rMGGAC predicts that AsBaLi (space group P63/mmc, hexagonal) (remark: doubtful) has an electron effective mass m* of 0.46 m_e.

GGA-PBEsol predicts that AgCuZr6 (space group Pm-3, cubic) has a softest optical mode frequency at q = 0 (negative if unstable) of 91.75 cm^-1, an electron-phonon coupling parameter of 1.136 and an electron mean free path (EMFP) at 300 K of 1.675 nm.

vdW-DF-cx predicts that Ir2NiSc3 (space group Cmmm, orthorhombic) (remark: doubtful: it includes the strain energy of another functional's geometry) has a ΔHf of -0.88 eV atom⁻¹.

PBEsol+DMFT gives Ag2Cu2In2TiZr (space group P-4m2, tetragonal) a largest long-lived d-shell local moment in the paramagnetic state of 0.332 μB, a max. instantaneous d moment of 1.717 μB and a quasiparticle mass enhancement 1/Z of 1.181.

MACE-MPA-0 (machine-learned potential) gives indium phosphide (InP) (remark: without LO-TO splitting) a highest phonon wavenumber at q = 0 (without LO–TO splitting) of 282 cm^-1. Measurements on it find a highest zone-centre phonon of 305 cm⁻¹ (zinc blende, single crystal, 300 K, Raman scattering).

HSE12s gives Ag4NiRh (space group I422, tetragonal) a computed energy band gap of 0.00 eV.

r2SCAN+SOC predicts that BiCsF6Rb2 (space group R3, rhombohedral) (+1% biaxial strain parallel to (0001), zero out-of-plane strain) has an energy relative to the unstrained structure of 1.056 meV per atom and a mean in-plane stress σ∥ (positive = tensile) of 0.702 GPa.

PET-OMat-S (machine-learned potential) gives O4SnW (space group Pnna, orthorhombic) (+1.5% biaxial strain parallel to (001), zero out-of-plane strain) (remark: without LO-TO splitting) a highest phonon wavenumber at q = 0 (without LO–TO splitting) of 885 cm^-1. In the lab, unstrained O4SnW (Pnna) shows a highest zone-centre phonon of 778 cm⁻¹ (powder, micro-Raman spectroscopy).

MACE-MPA-0+D3(BJ) (machine-learned potential) predicts that lithium peroxide (LiO) (space group P-6m2, hexagonal) has an atomic volume of 8.4 Å³/atom. In the lab, LiO (P63/mmc) shows a volume of 8.47 Å³/atom (diffraction).

r2SCAN+rVV10 predicts that Cr4Se5S3 (space group Cm) has an electron effective mass m* of 1.27 m_e.

GGA-PBEsol predicts that Ta2RhCu (space group P4/mmm) has an atomic volume of 15.0 Å³/atom.

GGA-PBEsol gives As4Ge2MgZn (space group Pc, monoclinic) an electron effective mass m* of 0.04 m_e.

HSE12 gives BiFr2H6Rb (space group Fm-3m, cubic) a bulk elastic modulus of 15 GPa.

GGA-PBEsol gives BaNa2S4Si (space group I-42m, tetragonal) a hole effective mass (harmonic mean over directions) of 1.234 m_e, a Hill shear modulus of 10.07 GPa, an E_Hill of 27.63 GPa, a c11 of 71.34 GPa and a c12 of 18.99 GPa.

r²SCAN predicts that Co2GaV (space group P4/mmm, tetragonal) has a computed energy band gap of 0.00 eV.

PET-OMAD-S (machine-learned potential) gives ordered Mg0.5Zn0.5O (space group Cmmm, orthorhombic) (-1.5% (001) biaxial strain) an atomic volume of 12.2 Å³/atom.